When HgLuFrS<sub>3</sub> in Cmcm, orthorhombic is calculated with r2SCAN+rVV10, the average volume per atom is 28 Å3/atom.
When Zn<sub>5</sub>Tm<sub>4</sub>Ge<sub>6</sub> in Cmc2<sub>1</sub>, orthorhombic is calculated with r²SCAN, the average volume per atom is 19 Å3/atom. Experimentally, it has a volume of 19.42 Å³/atom (diffraction).